Computed values

HSE06@PBE gives SD-Li2PNO2 (under biaxial strain of +3% in the (010) plane, other dimensions fixed) a computed min. direct gap of 6.987 eV.
HSE03 gives BiInSb2Se6 [R3m] (at p = 2 GPa) (remark: doubtful: the step to a band edge, which was taken from another method's bands, may not hold here) a computed min. direct gap of 0.240 eV.
DFT-HSE06 gives Pb2ZrTiO6 [P4/mmm] (initial space group P4/mmm) a computed min. direct gap of 2.887 eV.
DFT-PBEsol gives a two-dimensional (2D) nanosheet of W2MoS3Se3 (ε_yy = +3.6%, other strain components zero, y in-plane and ⊥ shortest lattice vector) a computed min. direct gap of 1.522 eV.
DFT-PBE predicts that Zn2SSe [P-4m2] has a computed min. direct gap of 1.419 eV.
HSE06@PBE predicts that HgCd3S3Se [P3m1] has a computed min. direct gap of 1.318 eV.
PW91 predicts that cubic SrTiO3 [Pm-3m] (at p = 7.5 GPa) has a computed min. direct gap of 2.260 eV. Experiment gives SrTiO3 (cubic perovskite, Pm-3m) at ambient pressure a smallest direct gap of 3.77 eV (single crystal, 300 K, spectroscopic ellipsometry).
PBE0@PBE predicts that InGaP2 [P3m1] has a computed min. direct gap of 2.133 eV. As measured, Ga0.5In0.5P (alloy, F-43m) has a band gap of 1.9 eV (298 K, direct, random alloy (disordered Ga/In)).
r²SCAN+SOC gives wurtzite CdTe [P6_3mc] a computed min. direct gap of 0.950 eV. Experimentally, CdTe (P63mc) has a band gap of 1.47 eV (film, UV-Vis absorption).
PBE0 predicts that Si2GeSn [Pmm2] (ε_[001] = +2%, uniaxial) has a computed min. direct gap of 1.602 eV.
vdW-DF2 predicts that hexagonal K3Sb (at p = 1 GPa) has a computed min. direct gap of 0.393 eV. Experimentally, K3Sb (hexagonal, P63/mmc) has a band gap of 1.1 eV (n-type photocathode).
GW (G0W0@PBE) predicts that 2H-SiC (ε_[0001] = -1%, uniaxial) has a computed min. direct gap of 4.876 eV. Experiment gives unstrained SiC (3C, F-43m) a smallest direct gap of 6.0 eV (298 K).
revPBE+D3(BJ) predicts that α-Cs3Sb2Cl9 [P321] (at 8 GPa) has a computed min. direct gap of 1.746 eV. Experimentally, Cs3Sb2Cl9 (orthorhombic beta phase, Pnma) at ambient pressure has an optical gap of 2.86 eV (UV-vis absorption).
DFT-PBEsol gives Ba3ZrTi2O9 [Amm2] a computed min. direct gap of 2.877 eV.
DFT (LDA) gives ZrSiC2 [P63mc] a computed min. direct gap of 0.833 eV.
r²SCAN0 gives BaSnZr2O6 [Pmm2] a computed min. direct gap of 5.210 eV.
GW (G0W0@PBEsol) gives Al3BN4 [P-43m] (under biaxial strain of +3.6% in the (001) plane, other dimensions fixed) a computed min. direct gap of 4.380 eV.
DFT-HSE06 gives W3MoS8 [P-6m2] a computed min. direct gap of 1.787 eV. Experiment gives Mo0.25W0.75S2 (alloy, P63/mmc) a band gap of 2.27 eV (1 layer, 300 K, scanning tunnelling spectroscopy).
HSE06@PBE gives Cs2ZnS2 [Ibam] a computed min. direct gap of 4.182 eV.
DFT-HSE06 predicts that ZrSSe [P3m1] (ε_[11-20] = +2.4%, uniaxial) has a computed min. direct gap of 1.822 eV.
GW (G0W0@PBE) gives KLaTi2O6 [Amm2] a computed min. direct gap of 3.605 eV.
DFT-PBEsol predicts that GaAl7N8 [Pmm2] (+0.5% uniaxial strain along [001]) has a computed min. direct gap of 3.152 eV.
WC gives RbAgGeF6 [P3m1] a computed min. direct gap of 2.970 eV.
HSE06@PBE gives NaGeI3 [P2_1/m] a computed min. direct gap of 3.215 eV.